Simulation summary

ordered Cd0.5Zn0.5S (No. 36), antimony-for-cadmium substitution (SbCd), doped with 12.5% antimony, biaxially strained by -2% in the ordered crystal's own (10-10) plane
functional: HSE06
computed width of the largest electronic gap close to EF: 1.334 eV
computed energy gap between occupied and unoccupied states: 0.000 eV
total magnetic moment per cell: 0.997 μB
largest atomic spin magnetic moment: 0.281 μB

Ge3Si3N8 (P-6)
functional: PBE
computed width of the largest electronic gap close to EF: 3.281 eV
computed energy gap between occupied and unoccupied states: 3.281 eV

O8 Si2 Ti1 Zr1 (No. 6)
functional: r2SCAN
computed width of the largest electronic gap close to EF: 4.694 eV
computed energy gap between occupied and unoccupied states: 4.694 eV

FeSi-type ruthenium monosilicide (No. 198), neutral silicon-on-ruthenium antisite (SiRu), 32-atom supercell
functional: r2SCAN
computed width of the largest electronic gap close to EF: 0.231 eV
computed energy gap between occupied and unoccupied states: 0.000 eV
measured: undoped RuSi (P213): band gap 0.31 eV (activated resistivity)

Ge1 N4 Si1 Sn1 (No. 6)
functional: PBE0
computed width of the largest electronic gap close to EF: 3.609 eV
computed energy gap between occupied and unoccupied states: 3.609 eV

AlBNAs (Cm), under -1.5% of biaxial strain in the (10-10) plane (on the ordered crystal's own axes)
functional: r2SCAN
computed width of the largest electronic gap close to EF: 0.405 eV
computed energy gap between occupied and unoccupied states: 0.405 eV

Al3 P2 Sb1 (No. 9), neutral phosphorus vacancy (VP) (site 2 of 2), 36-atom supercell
functional: HSEsol
computed width of the largest electronic gap close to EF: 0.648 eV
computed energy gap between occupied and unoccupied states: 0.000 eV

α-PbO2-type germanium oxide
functional: PBEsol
computed width of the largest electronic gap close to EF: 1.768 eV
computed energy gap between occupied and unoccupied states: 1.768 eV
measured: GeO2 (rutile, P42/mnm): band gap 4.68 eV

ordered Hf0.75Zr0.25O2 (No. 1), neutral oxygen vacancy (VO) (site 1 of 8), 36-atom supercell
functional: HSE06@PBE
computed width of the largest electronic gap close to EF: 3.673 eV
computed energy gap between occupied and unoccupied states: 1.922 eV

O5 Sb1 Ta1 (No. 12), neutral tantalum-on-antimony antisite (TaSb), 28-atom supercell
functional: HSE06@PBE
computed width of the largest electronic gap close to EF: 3.892 eV
computed energy gap between occupied and unoccupied states: 3.892 eV

thiogallate-type cadmium thioaluminate, neutral aluminum vacancy (VAl) (site 1 of 2), 35-atom supercell
functional: PBEsol
computed width of the largest electronic gap close to EF: 1.338 eV
computed energy gap between occupied and unoccupied states: 0.000 eV
measured: undoped CdAl2S4 (I-4): band gap 3.94 eV (single crystal, 85 K, transmittance and reflectance)

ordered AlAs0.5Sb0.5 (No. 156), neutral aluminum vacancy (VAl) (next to 1 As and 3 Sb), 36-atom supercell
functional: r²SCAN+rVV10
computed width of the largest electronic gap close to EF: 0.365 eV
computed energy gap between occupied and unoccupied states: 0.000 eV